DFT results

| formula | symmetry | case | functional | result | experiment |
|---|---|---|---|---|---|
| NbRuB | P-62m | S substituting for B (9-fold site), 16.7% S | PBE | lattice constant a 6.283 Å; lattice constant c 3.338 Å; mean distance from the doped site to its 9 nearest neighbours 2.558 Å; change in volume per atom 2.782 % | - |
| Nb2Cd3P4 | P-43m, no. 215 | - | r²SCAN | lattice constant a 5.839 Å; density 5.397 g/cm³; mean distance to the nearest neighbour 2.510 Å; mean distance from P to its 5 nearest neighbours 2.540 Å | - |
| SrAg2Ge2 | I4/mmm, no. 139 | - | r²SCAN | lattice constant a 4.459 Å; lattice constant c 10.80 Å | a = 4.45, c = 10.85 Å (single crystal, single-crystal X-ray diffraction) |
| HfGeSi4N8 | Pm, no. 6 | - | PBEsol | lattice constant a 7.856 Å; lattice constant b 3.009 Å; lattice constant c 7.879 Å | - |
| HfNbSe4 | - | sheet | PBE | lattice constant a 3.614 Å; lattice constant b 6.291 Å; height between the outermost atoms 3.265 Å | - |
| ZnV2O6 | C2 | Hf substituting for V, 1 in 8 | PBE | lattice constant a 10.35 Å; lattice constant b 3.681 Å; lattice constant c 6.960 Å; mean distance from the doped site to its 2 nearest neighbours 1.943 Å; change in volume per atom 2.879 % | - |
| BAl4As3Sb2 | Cm, no. 8 | - | PBEsol | lattice constant a 6.977 Å; lattice constant b 4.046 Å; lattice constant c 16.86 Å; density 4.135 g/cm³; mean distance to the nearest neighbour 2.410 Å; mean distance from B to its nearest neighbour 2.077 Å | - |
| ScZnInO4 | R3m | - | PBE | lattice constant a 3.437 Å; lattice constant c 26.86 Å | - |
| KF | Fm-3m, no. 225 | - | PBEsol | lattice constant a 5.300 Å; density 2.592 g/cm³; mean distance to the nearest neighbour 2.650 Å; shortest distance between two atoms 2.650 Å | a = 5.35 Å (experimental value quoted from Bührer), density = 2.5 g/cm³ (specific gravity) |
| beta-Ge3N4 | - | substitutional Ga on the Ge site, 1 of 12 replaced | PBE | lattice constant a 8.172 Å; lattice constant c 3.111 Å; mean distance from the doped site to its 4 nearest neighbours 1.909 Å; change in volume per atom 1.000 % | - |
| InAlAsSb | P3m1, no. 156 | substitutional Sn on the As site (next to 4 Al), 16.7% Sn substitution | r²SCAN | lattice constant a 4.343 Å; lattice constant c 21.66 Å; mean distance from the doped site to its 4 nearest neighbours 2.703 Å; change in volume per atom 2.052 % | - |
| ScAl2As3 | P-6m2, no. 187 | - | PBEsol | lattice constant a 3.742 Å; lattice constant c 9.264 Å | - |
| B1 LiCl | - | substitutional S on the Cl site, 1 of 27 replaced | PBEsol | lattice constant a 5.076 Å; mean distance from the doped site to its 6 nearest neighbours 2.550 Å; change in volume per atom 0.196 % | - |
| GeSi3 | Pmc21, no. 26 | substitutional Ga on the Ge site, 1 of 8 replaced | r²SCAN | lattice constant a 3.852 Å; lattice constant b 6.702 Å; lattice constant c 6.411 Å; mean distance from the doped site to its 4 nearest neighbours 2.392 Å; change in volume per atom 0.039 % | - |
| TiNiSi2 | Pmmn, no. 59 | - | PBEsol | lattice constant a 3.843 Å; lattice constant b 5.588 Å; lattice constant c 4.844 Å; density 5.194 g/cm³; mean distance to the nearest neighbour 2.370 Å; shortest distance between two atoms 2.294 Å | - |
| Cs3Rb2Br2I3 | I4/mmm | - | PBEsol | lattice constant a 5.191 Å; lattice constant c 36.70 Å | - |
| Mo4SeS3Te4 | - | Ta substituting for Mo (next to 2 S, 1 Se and 3 Te) in a sheet, 1 in 16 | PBEsol | lattice constant a 6.691 Å; height between the outermost atoms 3.562 Å; mean distance from the doped site to its 6 nearest neighbours 2.615 Å; change in area per atom 0.959 % | - |
| InGa4AlN6 | P3m1, no. 156 | substitutional O on the N site (site 5 of 6), 1 of 24 replaced | PBE | lattice constant a 3.265 Å; lattice constant c 16.07 Å; mean distance from the doped site to its 4 nearest neighbours 2.037 Å; change in volume per atom 0.800 % | - |
| In3GaTe4 | I-42m, no. 121 | - | PBEsol | lattice constant a 8.293 Å; lattice constant c 6.880 Å; density 6.489 g/cm³; mean distance to the nearest neighbour 2.880 Å; mean distance from In to its 4 nearest neighbours 3.229 Å | - |
| W2MoSi6 | C222, no. 21 | - | r²SCAN | lattice constant a 4.582 Å; lattice constant b 7.940 Å; lattice constant c 6.602 Å | - |
| NiCu | - | (100) slab, film thickness ~8 Å, {111}-oriented with respect to the parent cubic axes | PBEsol | lattice constant a 2.475 Å; lattice constant b 4.308 Å; mean distance to the nearest neighbour 2.430 Å; height between the outermost atoms 6.151 Å | - |
| ScTaPd6 | P4/mmm, no. 123 | - | PBEsol | lattice constant a 3.919 Å; lattice constant c 7.869 Å | - |
| Ag2AlGaS4 | I-4 | - | r²SCAN | lattice constant a 5.738 Å; lattice constant c 10.36 Å | - |
| NbSiC2 | P-4m2, no. 115 | - | PBEsol | lattice constant a 3.193 Å; lattice constant c 4.797 Å; density 4.924 g/cm³; mean distance to the nearest neighbour 1.960 Å; mean distance from Nb to its 4 nearest neighbours 2.077 Å | - |
| TaSiC2 | P63mc | As substituting for C (next to 1 Si and 3 Ta), 1 in 16 | PBE | lattice constant a 3.218 Å; lattice constant c 11.42 Å; mean distance from the doped site to its 4 nearest neighbours 2.449 Å; change in volume per atom 2.976 % | - |
| α-B | R-3m, no. 166 | - | r²SCAN | lattice constant a 4.900 Å; lattice constant c 12.52 Å; density 2.483 g/cm³; mean distance to the nearest neighbour 1.720 Å; shortest distance between two atoms 1.667 Å | a = 4.909, c = 12.57 Å (alpha-rhombohedral, single crystal, 90 K, hexagonal setting, single-crystal X-ray diffraction); B (black): density = 2.34 g/cm³ |
| B2NAs | P-4m2, no. 115 | substitutional S on the As site, 10% S substitution | PBE | lattice constant a 2.999 Å; lattice constant c 4.262 Å; mean distance from the doped site to its 4 nearest neighbours 1.939 Å; change in volume per atom -0.968 % | - |
| HfTi3N4 | C2/m, no. 12 | - | PBEsol | lattice constant a 10.03 Å; lattice constant b 3.035 Å; lattice constant c 5.270 Å; density 7.946 g/cm³; mean distance to the nearest neighbour 2.100 Å; β of the conventional cell 99.91 ° | - |
| Sn2Si4C5Ge | Cm, no. 8 | - | r²SCAN | lattice constant a 17.75 Å; lattice constant b 3.245 Å; lattice constant c 5.967 Å; density 4.938 g/cm³; mean distance to the nearest neighbour 1.991 Å; β of the conventional cell 109.3 ° | - |
| Ta2O5 | Cmmm, no. 65 | substitutional Ti on the Ta site, 1 of 8 replaced | PBE | lattice constant a 3.862 Å; lattice constant b 13.09 Å; lattice constant c 3.879 Å; mean distance from the doped site to its 6 nearest neighbours 1.999 Å; change in volume per atom -0.661 % | - |
| WC-type MoN | - | substitutional W on the Mo site, 25% W substitution | PBE | lattice constant a 2.874 Å; lattice constant c 2.865 Å; mean distance from the doped site to its 6 nearest neighbours 2.180 Å; change in volume per atom 0.512 % | - |
| WMo3S3Se5 | P3m1, no. 156 | - | r2SCAN+D3(BJ) | lattice constant a 3.250 Å; lattice constant c 25.54 Å | - |